First-principles data

At the r²SCAN level, the (100) surface of Ir2Pt3P10 (P21/c) (remark: may be polar) shows a γ_surf of 1.45 J m⁻².

At the DD-r2SCANH with spin-orbit coupling level, hexagonal InS (P6₃/mmc) shows a calculated E_gap of 2.02 eV. Experimentally, InS (β, orthorhombic, Pnnm) has a band gap of 2.07 eV (indirect).

At the r²SCAN level, TlAu2InTe4 (I222) shows a heat of formation of -0.22 eV per atom.

According to HSE06+D3, MoTe2 (R3m) has a calculated min. direct gap of 1.66 eV, a calculated fundamental gap including spin–orbit effects of 0.88 eV, a volumetric mass density of 8.43 g cm⁻³ and an energy relative to competing phases of 8 meV/atom. In experiments on MoTe2 (2H, P63/mmc), the band gap is 1.0 eV (bulk, indirect). In experiments on MoTe2 (hexagonal, P63/mmc), the density is 7.7 g/cm³ (298 K). In experiments on MoTe2 (P63/mmc), the smallest direct gap is 1.03 eV (room-temperature photoluminescence).

At the r²SCAN level, VMo3O11F (Pc) shows a cell volume per atom of 13.0 Å³ per atom.

At the GGA-PBEsol level, trigonal Hf₃Ti₂SnB₈ (P3m1) shows a heat of formation of -0.99 eV per atom.

According to r2SCAN+U, monoclinic MgCo₂V₂O₈ (C2/m) has an elastic shear modulus of 63 GPa and a modulus of elasticity in tension of 163 GPa.

At the Boltzmann equation in r2SCAN+U, with Nb's mass set to 181 level, trigonal Nb₂V₄O₉ (P-3c1) (temperature: 300, grain: 50, mass of: Nb, mass: 181.0) (remark: without scattering by spins) shows a directionally averaged κ_L at 300 K from the r2SCAN+U phonon BTE with one element's mass altered of 7.89 W/(m·K), a maximum directional κ_lat at T = 300 K from the phonon BTE with r²SCAN+U force constants and an artificial mass for one element of 7.95 W/(m·K), a lattice thermal conductivity along the least conductive direction at 300 K (BTE, r2SCAN+U, atomic mass of one element modified) of 7.78 W/(m·K), a ratio of highest to lowest directional lattice thermal conductivity at 300 K from the Boltzmann transport equation with r2SCAN+U and a modified atomic mass for one element of 1.02, a r2SCAN+U BTE mean phonon thermal conductivity κ_ph at 300 K with no isotope disorder and the mass of one element substituted of 7.93 W/(m·K) and a κ_L along a at 300 K (r2SCAN+U BTE, one element's mass changed) of 7.95 W/(m·K).

According to r²SCAN, La6Ga24Sb29 (P-3m1) has a magnetization M of 0.00 μB per atom.

According to r²SCAN, monoclinic Pb₂HfTiO₆ (P2₁/c) has a bulk modulus K of 119 GPa.

At the r2SCAN+rVV10 level, orthorhombic TiWO₄ (Cmmm) shows a current spin polarization (I_maj − I_min)/(I_maj + I_min) of 0.00 %, an rms electron velocity at the Fermi level of 2.53 10⁵ m/s, a min. plasma freq. over all directions of 2.28 eV, a resistivity × mean free path (ρλ) of 19.5 10⁻¹⁶ Ω m², a resistivity–mean free path product along the most favorable axis of 16.3 10⁻¹⁶ Ω m² and a (ρλ)_max (worst axis) of 22.9 10⁻¹⁶ Ω m².

At the r2SCAN+rVV10 level, rhombohedral CuSbI (R-3m) shows a bulk modulus K of 23 GPa.

According to r²SCAN, cubic RaPbO₃ (Pm-3m) has a magnetization M of 0.00 μB per atom.

According to r2SCAN+D4, a (10-11)-oriented surface of rhombohedral Ta₂C (R-3m) has a workfunction of 4.25 eV.

At the AMSET without the carriers' screening of phonons (r2SCAN's bands fitted to HSE06's, with spin-orbit coupling) level, rhombohedral Mg₃MoO₆ (R3) shows a POP share of the total electron scattering rate at 900 K (pure crystal) of 94 %, an AMSET peak σS² along the most favourable axis divided by σS² along the least favourable axis at equal n-type doping and 900 K of 2.0, a maximum n-type power factor along the best axis at 900 K (AMSET) of 2.4 μW/(cm K²), an n-type electrical conductivity from AMSET at a carrier density of 10¹⁹ cm⁻³ and T = 900 K of 0.00 S/cm and an AMSET carrier mobility at an n-type doping level of 10¹⁹ cm⁻³ and T = 900 K of 0.0 cm² V⁻¹ s⁻¹.

At the r²SCAN level, a (110)-oriented surface of La₃Sc₂Ga₃O₁₂ garnet shows a γ_surf of 1.52 J m⁻².

According to r2SCAN+rVV10, cubic Zr(TeO₃)₂ (Pa-3) has a magnetization M of 0.00 μB per atom.

At the r²SCAN level, rhombohedral La₅CuGeS₄ (R3m) shows an imaginary part of the interband dielectric function averaged over 800–2500 nm of 21.0, a mean absorption cross section per unit volume of a small sphere in water at wavelengths from 700 to 1350 nm of 15.9 μm² per μm³ and a mean absorption cross section per unit volume of a small sphere in water at wavelengths from 400 to 700 nm of 26.9 μm² per μm³.

According to r²SCAN, a (0001)-oriented surface of hexagonal BaGe₃ (P6₃/mmc) has a γ_surf of 0.37 J m⁻².

At the r2SCAN+rVV10 level, tetragonal TlPb₄LaSe₆ (I4₁/amd) shows a volumetric mass density of 7.69 g cm⁻³, an energy relative to competing phases of 28 meV/atom and an E_coh per atom of 3.90 eV per atom.

According to Boltzmann equation in PET-MAD, on a structure that the potential relaxed and DFT didn't, rhombohedral ZnNiAu₆O₁₂ (R-3m) (temperature: 300, grain: 50) has a mean LTC at 300 K (phonon Boltzmann equation, machine-learned force field) of 20.57 W/(m·K), a BTE-calculated κ_latt in the direction of easiest heat flow at 300 K (ML interatomic potential) of 20.67 W/(m·K), a smallest eigenvalue of κ_lat (ML potential, phonon BTE, T = 300 K) of 20.51 W/(m·K), a MLIP-based Boltzmann-transport lattice thermal conductivity anisotropy (highest/lowest direction) at 300 K of 1.01, an orientation-averaged phonon thermal conductivity at 300 K excluding phonon-isotope scattering (BTE with MLIP force constants) of 20.67 W/(m·K) and a mean relative phonon linewidth at 300 K (BTE, machine-learning potential) of 0.84 %.

According to r2SCAN, from the optical spectrum, monoclinic ScHf₂Ta₃C₆ (C2/m) has an intraband plasma energy ħω_p of 5.74 eV.

According to r2SCAN+U, tetragonal Fe₃O₄ (P4₁) has a bulk modulus K of 188 GPa. Experiment gives Fe3O4 (inverse spinel, Fd-3m) a bulk modulus of 180 GPa (single crystal, single-crystal XRD in diamond anvil cell).

According to r²SCAN, tetragonal BeGaBO₄ (I-4) has a cell volume per atom of 8.8 Å³ per atom.